First-principles data

According to PET-OMat-S (machine-learned potential), zinc blende silicon carbide (biaxial ε∥ = +2%, (001) plane) has an atomic volume of 10.8 Å3/atom. As measured, unstrained SiC (F-43m) has a volume of 10.35 Å³/atom (diffraction).